Simulation summary

When zinc-blende GaAs [F-43m, cubic] (+3% uniaxial deformation along [001]) is calculated with PET-OMAD-S+D3(BJ) (machine-learned potential), the cell volume per atom is 22.2 A^3/atom. Experimentally, unstrained GaAs (F-43m) has a volume of 22.59 Å³/atom (diffraction).
We ran PET-OMat-S+D3(BJ) (machine-learned potential) on zinc-blende CdTe [F-43m, cubic] (-2% uniaxial deformation along [111]) and found that its strain energy per atom is 1.684 meV atom⁻¹ and its uniaxial stress (tension positive) is -0.821 GPa.
We ran MACE-MPA-0 (machine-learned potential) on ordered In0.5Ga0.5Sb [P4/mmm, tetragonal] and found that its elastic modulus C44 is 8.65 GPa, its VRH Poisson's ratio is 0.330, its polycrystalline P-wave velocity is 3.295 km s⁻¹, its shear sound speed (polycrystalline) is 1.659 km s⁻¹ and its Debye temperature from elastic constants is 185.9 K.
We ran r2SCAN meta-GGA on WNb [Pm-3m] and found that its λ_ep is 0.277 and its average distance an electron travels between collisions at 300 K is 15.61 nm.
When zinc-blende AlAs [F-43m, cubic] (-1.6% uniaxial deformation along [001]) is calculated with PBE+D3, the lowest zone-centre optic mode frequency (negative when imaginary) is 351.6 cm^-1.
We ran GGA-PBEsol on Pb2Ni3O2 [R-3m, rhombohedral] and found that its density ρ is 9.427 g/cm3, its mean nearest-neighbour distance is 2.107 Å, its lattice parameter along the a axis is 5.438 Å, its lattice parameter c is 12.84 Å and its mean O-site bond distance (CN = 3) is 1.875 Å.
We ran GGA-PBEsol on ordered ZnSe0.5Te0.5 [P-4m2, tetragonal] (+2% uniaxial deformation along [001]) and found that its directionally averaged hole effective mass (harmonic mean) is 0.181 m_0, its strain energy per atom is 1.277 meV atom⁻¹ and its uniaxial stress (tension positive) is 0.947 GPa.
We ran revPBE+D3(BJ) on 3C-SiC [F-43m] (+2% uniaxial strain along [110], other dimensions held) and found that its directionally averaged hole effective mass (harmonic mean) is 0.499 m_0, its strain energy per atom is 6.326 meV atom⁻¹ and its uniaxial stress (tension positive) is 9.907 GPa. In the lab, unstrained SiC (3C, F-43m) shows a hole mass of 0.45 m_e.
We ran PET-OMat-S (machine-learned potential) on TiMo3N4 [Pm-3m, cubic] and found that its incompressibility is 262 GPa.
We ran SevenNet-0 (machine-learned potential) on rock-salt CdO (+1.5% (111) biaxial strain, out-of-plane dimension fixed) (remark: without LO-TO splitting) and found that its highest phonon wavenumber at q = 0 (without LO–TO splitting) is 216 cm^-1. Experiment gives unstrained CdO (rocksalt, Fm-3m) a highest zone-centre phonon of 262 cm⁻¹ (infrared measurements).
We ran GGA-PBEsol on B1 ScSb and found that its elastic modulus C44 is 23.97 GPa, its VRH Poisson's ratio is 0.275, its polycrystalline P-wave velocity is 4.666 km s⁻¹, its shear sound speed (polycrystalline) is 2.601 km s⁻¹ and its Debye temperature from elastic constants is 296.8 K.
We ran PET-OMAD-S (machine-learned potential) on BaCdO2 [P4/mmm] and found that its cell volume per atom is 17.2 A^3/atom. As measured, BaCdO2 (Pnma) has a volume of 16.86 Å³/atom (diffraction).
When VNbCB [R3m] is calculated with MACE-MPA-0 (machine-learned potential), the G_Hill is 167.2 GPa, the Hill Young's modulus E_H is 418.4 GPa, the elastic modulus C11 is 472.6 GPa, the elastic modulus C12 is 159.2 GPa, the elastic modulus C13 is 199.3 GPa and the elastic modulus C33 is 462.4 GPa.
We ran GGA-PBE on Na2Se [Fm-3m, cubic] (with the lattice vectors of Na2S) and found that its m_e* is 0.23 m_0.
We ran RPBE on Ag3CuO2 [R-3m, rhombohedral] (remark: doubtful: the gap is so narrow that the bands may be crossed or inverted) and found that its theoretical electronic band gap is 0.11 eV.
We ran GGA-PBE on VNb3N4 [P-6m2, hexagonal] and found that its theoretical electronic band gap is 0.00 eV.